Al2SbAs (space group Pmn21) | DFT-HSE06 | calculated least direct gap: 1.35 eV | calculated band gap with spin-orbit coupling: 1.27 eV
Be1 Cs2 Si1 Te4 (space group C2, monoclinic) | DFT-HSE06 | calculated least direct gap: 2.43 eV | calculated band gap with spin-orbit coupling: 2.16 eV
Na3 Sb1 Te3 (space group P2_13, cubic) | DFT-HSE06 | calculated least direct gap: 2.13 eV
Cs2 O10 S3 (space group P-1, triclinic) | DFT-HSE06 | calculated least direct gap: 7.23 eV
CuBe2InTe4 (space group I-4) | DFT-HSE06 | calculated least direct gap: 1.80 eV | calculated band gap with spin-orbit coupling: 1.40 eV
NdZnAsO (space group P4/nmm) | DFT-HSE06 (remark: 4f levels left out) | calculated least direct gap: 1.61 eV | calculated band gap with spin-orbit coupling: 1.50 eV; vs lab value: optical gap 1.9 eV (roughly, at an unstated temperature, by optical measurement)
Ag2 Hg1 Se4 Sn1 (space group Pmn2_1, orthorhombic) | DFT-HSE06 | calculated least direct gap: 0.43 eV | calculated band gap with spin-orbit coupling: 0.38 eV
O3 P2 (space group P2_1, monoclinic) | HSE06+D3 | calculated least direct gap: 1.83 eV | density: 2.74 g/cm³ | energy above competing phases: 45 meV/atom; vs lab value: O3 P2 (P21/m): density 2.135 g/cm³ (294 K, dilatometry)
Ga1 Na1 O2 (space group Pnma, orthorhombic) | DFT-HSE06 | calculated least direct gap: 4.26 eV
Al7 B1 Ge1 O28 Ti7 (space group P1, triclinic), nonmagnetic calculation | DFT-HSE06 | calculated least direct gap: 5.31 eV | density: 3.46 g/cm³
half-Heusler ZrNiSn | DFT-HSE06 | calculated least direct gap: 1.23 eV | calculated band gap with spin-orbit coupling: 0.59 eV; vs lab value: smallest direct gap 1.0 eV (half-Heusler, single crystal, optical reflectivity with Kramers-Kronig analysis), band gap 0.5 eV (half-Heusler, single crystal, angle-resolved photoemission spectroscopy)
ordered Mg0.5Hg0.5In2Se4 (space group P-4, tetragonal) | DFT-HSE06 | calculated least direct gap: 1.81 eV | calculated band gap with spin-orbit coupling: 1.67 eV
Ac2 Al1 P3 (space group Pnma, orthorhombic) | DFT-r2SCAN | calculated least direct gap: 0.10 eV
Ag1 La1 Te2 (space group R-3m, rhombohedral) | DFT-HSE06 | calculated least direct gap: 2.69 eV | calculated band gap with spin-orbit coupling: 1.92 eV
Se2 Th1 (space group Pnma, orthorhombic) | r2SCAN+rVV10 | calculated least direct gap: 0.92 eV
O9 V8 (space group P-1, triclinic) | DFT-HSE06 | calculated least direct gap: 1.35 eV | density: 5.32 g/cm³ | energy above competing phases: 13 meV/atom